First-principles data

BaSrTi2O6 [Imm2] (+1.2% biaxial strain in the (010) plane) was studied in DFT (PBE), where its theoretical bandgap equals 2.3 eV. In experiments on Ba0.5Sr0.5TiO3 (alloy, Pm-3m), the optical gap is 3.96 eV (film).
In4GaPAs4 [R3m] (-2.4% uniaxial strain parallel to [0001]) was studied in optB88-vdW (remark: doubtful: the gap is so narrow that the bands may be crossed or inverted), where its theoretical bandgap equals 0.1 eV.
PbCd2Te3 [P3m1] (lattice parameters set to HgCd2Te3 values) was studied in DFT (PBEsol), where its theoretical bandgap equals 0.7 eV.
Pb2HfTiO6 [P4/mmm] (P = 2 GPa) was studied in hybrid DFT (HSE06), where its theoretical bandgap equals 2.8 eV.
Within WC, Li2SrSiO4 [P3_121] (sheared by +3.38% between the [11-20] and [1-100] axes) is found to have a theoretical bandgap of 4.7 eV.
Within rev-vdW-DF2, SnReS4 [P2/m] is found to have a theoretical bandgap of 0.0 eV.
Within HSE06@PBE, SrAl2HfO6 [Imm2] is found to have a theoretical bandgap of 5.9 eV.
Within DFT (PBEsol), a 2D slab of MnBiSbSe4 is found to have a theoretical bandgap of 0.3 eV.
Within LDA (VWN), Bi2Pd [I4/mmm] (-3.6% uniaxial strain parallel to [110]) is found to have a theoretical bandgap of 0.0 eV. Experimentally, unstrained Bi2Pd (I4/mmm) has a band gap of 0 eV (a metal, no gap).
Within DFT (PBEsol), GeSi2N4 [P21/m] is found to have a theoretical bandgap of 3.9 eV.
Within hybrid DFT (HSE06), In5AlN6 [P31m] is found to have a theoretical bandgap of 1.3 eV.
Within PBE0@PBE, PbSn5O6 [P4mm] is found to have a theoretical bandgap of 1.3 eV.